DFT results

| Compound | Space group | Case | Functional | Remark | Result | experimental value |
|---|---|---|---|---|---|---|
| MgSnZn₂O₄ | #8 | - | HSE06@PBE | - | calculated band gap 2.01 eV | - |
| K2TiF6 | P-3m1 | - | r²SCAN | without LO-TO splitting | ω_max(Γ) 605 1/cm | highest zone-centre phonon = 614 cm⁻¹ (trigonal, powder, Raman and INS) |
| TiWCN | #8 | - | GGA-PBEsol | - | electronic density of states near the Fermi level (within about 0.4 eV) 0.410 states/eV per atom | - |
| BaHI (barium hydride iodide) | #129 | applied [100]–[001] shear of +2.25% | GW (G₀W₀@LDA) | - | calculated minimum direct band gap 3.789 eV | - |
| ThGa2 | P6/mmm | -0.75% biaxial strain in the (0001) plane | LDA | - | V/N 21.0 Å³/atom | unstrained ThGa2 (P6/mmm): volume = 22.17 Å³/atom (diffraction) |
| GaAlAsSb | #25 | - | SevenNet-0 (machine-learned potential) | without LO-TO splitting | ω_max(Γ) 302 1/cm | - |
| BaRu₂ | #191 | - | PET-OMat-S (machine-learned potential) | - | V/N 26.1 Å³/atom | - |
| ZnHgSeTe | #156 | - | GGA-PBEsol | - | formation energy -0.34 eV/atom | - |